When a S₆TlV₃(001) slab in Cm, monoclinic (another cut) is calculated with r²SCAN, the surface energy γ is 0.17 J/m². When As₂O₂₂P₄PbSb₂ in R3̄, rhombohedral is calculated with r2SCAN+rVV10, the ρ is 4.26 g cm⁻³ and the crystal binding energy relative to isolated atoms is 4.70 eV atom⁻¹. When Mg3Ga6As8 in Pmm2 is calculated with r²SCAN, the ΔH_f is -0.45 eV atom⁻¹. When Ag3In4O8 in R-3m is calculated with r²SCAN, the ρ is 6.45 g cm⁻³, the E_hull (compound itself excluded from the hull) is 110 meV/atom and the N(E_F) is 0.34 per eV per atom. We ran PBEsol on BGa₄Ni₁₂ in P4/mmm, tetragonal and found that its volume per atom is 10.8 Å3/atom. We ran the study of a defect (r2SCAN+rVV10, against HSE06's band edges, with one trapped carrier's self-interaction removed) on a Zn atom occupying a Ga lattice site (Zn(Ga)) in GaMg₂N₄Sb in Pc, monoclinic and found that its E_form (mid-gap Fermi level, growth conditions favoring the defect) is 1.27 eV. We ran r²SCAN on F₂GdKO in Pnma, orthorhombic and found that its B_0 is 67 GPa. We ran PBEsol on NO₂₇STa₇Zn₈ in Pm, monoclinic and found that its net magnetization is 0.00 μB/atom. When AsO₅V in Cc, monoclinic is calculated with HSE06, the calculated energy gap is 3.66 eV. When Zr3MoSi4O16 in Pmm2 is calculated with HSE06, the bandgap calculated with spin–orbit coupling (SOC) is 2.05 eV. When PbI2 in Fd-3m (carriers: holes) is calculated with HSE06 with spin-orbit coupling where it matters, at 300 K, the hole density-of-states effective mass (HSE06) is 10.82 m₀. We ran r²SCAN on Mg2MnO4 in P4122 and found that its volume per atom is 10.2 Å3/atom. We ran PBE0 on Ba₂₃CuO₃₀Sr₆ in P1, triclinic (remark: the magnetic order is undecided) and found that its maximum local magnetic moment is 0.68 Bohr magnetons and its magnetisation μ_0M is 0.01 T. We ran r2SCAN+rVV10 on the (11-20) surface of Li2Mo3Te4 in R3 and found that its surface energy γ is 0.42 J/m². When Rb2TiO3 in Cmce is calculated with r²SCAN, the E_ST (hole) is 0.67 eV and the self-trapped hole level depth is 1.50 eV. When AsCu₃MoSe₃ in Pma2, orthorhombic is calculated with r²SCAN, the volume per atom is 21.8 Å3/atom. We ran PBEsol ΔSCF, scaled to measurement on LaMg₂N₄Ta in I4̄2m, tetragonal and found that its predicted lowest Ce³⁺ 4f → 5d excitation energy is 2.80 eV. When the (0001) surface of TiSnB2O3N2 in P312 is calculated with r²SCAN, the surface energy γ is 0.02 J/m². When BaSrPt in R-3m is calculated with vdW-DF-cx, the ΔH_f is -0.60 eV atom⁻¹. When K₂SSe₃ZnZr in Cm, monoclinic is calculated with r2SCAN+rVV10, the B_0 is 42 GPa. When Sr2Al3O6 in I-43m is calculated with r²SCAN, the net magnetization is 0.00 μB/atom. We ran r²SCAN on NiSnZr in Pnma, orthorhombic and found that its ΔE for the lowest-energy site swap of two unlike atoms is 2.17 eV. We ran r²SCAN on Be₂SbZr₂ in R3̄m, rhombohedral and found that its net magnetization is 0.00 μB/atom. We ran HSEsol on GeIn₁₆S₁₆Te₇ in Cmm2, orthorhombic and found that its bandgap calculated with spin–orbit coupling (SOC) is 1.41 eV, its ρ is 4.47 g cm⁻³ and its E_hull (compound itself excluded from the hull) is 75 meV/atom.